{"formula": "Ag2CoF5", "sg": "#55", "xc": "r2SCAN+U+rVV10", "total magnetic moment per atom [μB per atom]": 0.50}
{"formula": "NH4CoBr3", "sg": "#2", "xc": "r2SCAN+U+rVV10", "total magnetic moment per atom [μB per atom]": 0.00}
{"formula": "Zr4Mn2Ge5", "sg": "#72", "xc": "r2SCAN", "total magnetic moment per atom [μB per atom]": 0.00}
{"formula": "Sc5Ir2Sn4", "sg": "#55", "xc": "r2SCAN", "total magnetic moment per atom [μB per atom]": 0.00}
{"formula": "YScMn2Ge2C", "sg": "#8", "xc": "r2SCAN", "total magnetic moment per atom [μB per atom]": 0.01}
{"formula": "Tl3UNp2Te6", "sg": "#12", "xc": "r2SCAN+rVV10", "total magnetic moment per atom [μB per atom]": 0.92}
{"formula": "Ag2NiInF8", "sg": "#10", "xc": "r2SCAN+U", "total magnetic moment per atom [μB per atom]": 0.08}
{"formula": "V6FePd", "sg": "#200", "xc": "r2SCAN", "total magnetic moment per atom [μB per atom]": 0.00}
{"formula": "V3Fe3C", "sg": "#227", "xc": "r2SCAN", "total magnetic moment per atom [μB per atom]": 0.66}
{"formula": "Li4Mn3Ti3Sn2O16", "sg": "#8", "xc": "r2SCAN+U", "total magnetic moment per atom [μB per atom]": 0.18}
{"formula": "LiNpBr6", "sg": "#148", "xc": "r2SCAN+U", "total magnetic moment per atom [μB per atom]": 0.00}
{"formula": "ScNi4Ir", "sg": "F-43m", "xc": "r2SCAN", "total magnetic moment per atom [μB per atom]": 0.39}
{"formula": "Th2Zn17-type Th2Co17", "xc": "r2SCAN", "total magnetic moment per atom [μB per atom]": 1.40, "experiment": "saturation moment per atom 1.27 μB (Th2Zn17 type, 0 K)"}
{"formula": "Ag2NiAlF7", "sg": "Imma", "xc": "r2SCAN+U", "total magnetic moment per atom [μB per atom]": 0.00, "experiment": "saturation moment per atom 0.00755 μB (spontaneous moment, extrapolated to 0 K, magnetisation)"}
{"formula": "Cs3Pb2US6", "sg": "#12", "xc": "r2SCAN+rVV10", "total magnetic moment per atom [μB per atom]": 0.08}
{"formula": "Li4Fe2O5", "sg": "#65", "xc": "r2SCAN+U", "total magnetic moment per atom [μB per atom]": 0.00}
{"formula": "Ce6PuCoTl2", "sg": "Fm-3m", "xc": "r2SCAN", "total magnetic moment per atom [μB per atom]": 0.00}
{"formula": "NiCoSb2S2", "sg": "#4", "xc": "r2SCAN", "total magnetic moment per atom [μB per atom]": 0.17}
{"formula": "Ba4PuRu3O12", "sg": "#166", "xc": "r2SCAN+U", "total magnetic moment per atom [μB per atom]": 0.00}
{"formula": "Ba2CaPuO6", "sg": "#12", "xc": "r2SCAN+U", "total magnetic moment per atom [μB per atom]": 0.00}
{"formula": "TlMgTiCl6", "sg": "#9", "xc": "r2SCAN+U+rVV10", "total magnetic moment per atom [μB per atom]": 0.11}
{"formula": "Bi6NpO12", "sg": "#148", "xc": "r2SCAN+U", "total magnetic moment per atom [μB per atom]": 0.05}
{"formula": "MnPd14Ag", "sg": "#123", "xc": "r2SCAN", "total magnetic moment per atom [μB per atom]": 0.53}
{"formula": "V3Co5", "sg": "#65", "xc": "r2SCAN", "total magnetic moment per atom [μB per atom]": 0.58}
{"formula": "Sc4AuC2", "sg": "#63", "xc": "r2SCAN", "total magnetic moment per atom [μB per atom]": 0.00}
{"formula": "TiCrIr6", "sg": "#187", "xc": "r2SCAN", "total magnetic moment per atom [μB per atom]": 0.00}
{"formula": "Ba6MgGa", "sg": "#139", "xc": "r2SCAN", "total magnetic moment per atom [μB per atom]": 0.00}
{"formula": "YPaPu2N4", "sg": "#10", "xc": "r2SCAN", "total magnetic moment per atom [μB per atom]": 0.00}
{"formula": "C5H11CuNO7S", "sg": "#4", "xc": "r2SCAN+rVV10", "total magnetic moment per atom [μB per atom]": 0.00}
{"formula": "Co2RhSn3", "sg": "#65", "xc": "r2SCAN", "total magnetic moment per atom [μB per atom]": 0.00}
{"formula": "CoCl2·2H2O", "sg": "#12", "xc": "r2SCAN+U+rVV10", "total magnetic moment per atom [μB per atom]": 0.00, "experiment": "saturation moment per atom 0.3333 μB (in a saturating field, 4 K, magnetization)"}
{"formula": "Hf3ZrCo2", "sg": "Pmc21", "xc": "r2SCAN", "total magnetic moment per atom [μB per atom]": 0.00}